Simulation summary

Si2CSn in Pmm2 | DFT (PBE) | bulk modulus K: 92 GPa
GeSiO4 in P21, -1.5% biaxial strain in the (001) plane, other dimensions held | DFT (PBEsol) | calculated lowest direct bandgap: 4.142 eV
PbZrBr6, sheet | DFT (r2SCAN) | ionization potential: 7.32 eV
CsMo2O6 in Fd-3m | PET-OMat-S (machine-learned potential) | min. optical phonon freq. at Γ (imag. as negative): -962.0 cm⁻¹
fluorite-type tin dioxide in Fm-3m | DFT (r2SCAN) | V/N: 10.9 Å3/atom; vs experiment: SnO2 (P42/mnm): volume = 11.92 Å³/atom (diffraction)
phenacite-type germanium nitride | BLYP | calculated lowest direct bandgap: 1.903 eV
SbAlPAs in Pmm2 | DFT (PBEsol) | min. optical phonon freq. at Γ (imag. as negative): 86.42 cm⁻¹
rock-salt indium nitride in Fm-3m, ε_biax = +1.5% in the (001) plane | LAK (remark: without LO-TO splitting) | ω_max(Γ): 313 cm⁻¹; vs experiment: InN (F-43m): highest zone-centre phonon = 457 cm⁻¹ (film, Raman scattering)
Sb4S4BrI3 in Pm, uniaxial [001] strain of +1%, laterally clamped | PBE+D3 | hole effective mass (harmonic mean over directions): 1.016 m_0
SiGe in Pmma | DFT (PBEsol) | cell length a: 3.918 Å | b-axis lattice constant: 3.924 Å | cell parameter along the c axis: 5.538 Å | mass per unit volume: 3.929 g/cm³ | average nearest-neighbor distance: 2.383 Å
PbSbAsO6 in P312, +2% biaxial strain in the (0001) plane, other dimensions held | HSE06@PBE | calculated lowest direct bandgap: 3.315 eV
Sc3In2N5 in R-3m | DFT (r2SCAN) | V/N: 11.9 Å3/atom
PbMgSSe in Pmm2 | DFT (r2SCAN) | mass per unit volume: 4.675 g/cm³ | average nearest-neighbor distance: 2.602 Å | cell length a: 4.228 Å | b-axis lattice constant: 4.477 Å | cell parameter along the c axis: 6.429 Å | average nearest-neighbor distance at the 4-coordinate Mg site: 2.541 Å
NbCo2 in P6_422, at 4.5 GPa | DFT (PBE) | cell length a: 4.530 Å | cell parameter along the c axis: 6.420 Å | mass per unit volume: 9.203 g/cm³ | average nearest-neighbor distance: 2.506 Å
PbBiSbTe4 in I-4m2 | DFT (PBEsol) | V/N: 34.6 Å3/atom
WMoSe2Te2 in P-6m2 | DFT (PBE) | calculated bandgap energy: 0.69 eV